Calculated properties

compound	space group	case	method	remark	result	lab value
B7N5P2	R3m, rhombohedral	-1.5% biaxial strain in the (11-20) plane	r2SCAN	-	cell parameter along the c axis 47.17 Å; mass per unit volume 3.396 g/cm³; average nearest-neighbor distance 1.589 Å; distance from nitrogen to the closest atom in its first coordination shell 1.536 Å; d_max from N to its first coordination shell 1.665 Å; ε_⊥ (normal to the (11-20) plane) 0.541 %	-
Lu3O	P63/mcm	+1.6% biaxial strain in the (10-10) plane	r2SCAN	-	cell parameter along the c axis 5.641 Å; mass per unit volume 10.24 g/cm³; average nearest-neighbor distance 2.371 Å; distance from lutetium to the closest atom in its first coordination shell 2.358 Å; d_max from Lu to its first coordination shell 2.410 Å; ε_⊥ (normal to the (10-10) plane) -1.103 %	-
Mg2SeS	P-4m2	-2% uniaxial strain along [100]	HSE06	-	cell parameter along the c axis 5.875 Å; mass per unit volume 2.738 g/cm³; average nearest-neighbor distance 2.483 Å; distance from selenium to the closest atom in its first coordination shell 2.546 Å; d_max from Se to its first coordination shell 2.553 Å; average lateral strain 0.656 %	-
LiGe2	R-3m	-	r2SCAN	doubtful	cell parameter along the c axis 13.33 Å; distance from lithium to the closest atom in its first coordination shell 2.725 Å; d_max from Li to its first coordination shell 2.842 Å	-
CsNa2SbSe4	I-42m, tetragonal	+0.8% uniaxial strain along [100]	HSE06	-	cell parameter along the c axis 9.276 Å; mass per unit volume 3.716 g/cm³; average nearest-neighbor distance 2.747 Å; distance from selenium to the closest atom in its first coordination shell 2.478 Å; d_max from Se to its first coordination shell 2.478 Å; average lateral strain -0.273 %	-
CrMoRu6	P-6m2, hexagonal	+2% uniaxial strain along [11-20]	r2SCAN	-	cell parameter along the c axis 4.242 Å; mass per unit volume 11.47 g/cm³; average nearest-neighbor distance 2.630 Å; distance from molybdenum to the closest atom in its first coordination shell 2.642 Å; d_max from Mo to its first coordination shell 2.762 Å; average lateral strain -0.521 %	-
Ru2Al3	I4/mmm, tetragonal	+0.75% uniaxial strain along [100]	r2SCAN	-	cell parameter along the c axis 14.23 Å; mass per unit volume 6.934 g/cm³; average nearest-neighbor distance 2.544 Å; distance from ruthenium to the closest atom in its first coordination shell 2.517 Å; d_max from Ru to its first coordination shell 3.101 Å; average lateral strain -0.199 %	-
PtTe2	P-3m1	-1% biaxial strain in the (0001) plane	r2SCAN	doubtful	cell parameter along the c axis 5.636 Å; mass per unit volume 9.544 g/cm³; ε_⊥ (normal to the (0001) plane) 2.860 %	unstrained PtTe2 (Cd(OH)2 type, P-3m1): a = 4.026, c = 5.221 Å (293 K, X-ray powder diffraction); unstrained PtTe2 (CdI2 type, P-3m1): density = 9.8 g/cm³ (single crystal, slightly Pt-deficient, trace S, hydrostatic weighing)
Ce2PdIn8	P4/mmm, tetragonal	-1.5% uniaxial strain along [100]	PBEsol	-	cell parameter along the c axis 12.09 Å; mass per unit volume 8.385 g/cm³; average nearest-neighbor distance 3.007 Å; distance from indium to the closest atom in its first coordination shell 2.745 Å; d_max from In to its first coordination shell 3.283 Å; average lateral strain 0.402 %	unstrained Ce2PdIn8 (tetragonal Ho2CoGa8-type, P4/mmm): a = 4.695, c = 12.2 Å (X-ray powder diffraction)
Ga4Se3S	P63mc, hexagonal	-1.2% uniaxial strain along [1-100]	r2SCAN+D3(BJ)	doubtful	cell parameter along the c axis 31.89 Å	-
cadmium orthogermanate	I4/mmm, tetragonal	-	r2SCAN	doubtful: two programs disagree under PBEsol	cell parameter along the c axis 11.69 Å	-
selenium(IV) oxide	Pmc21, orthorhombic	+2% biaxial strain in the (010) plane	HSE06+D3	doubtful: two programs disagree under rev-vdW-DF2	cell parameter along the c axis 7.959 Å	-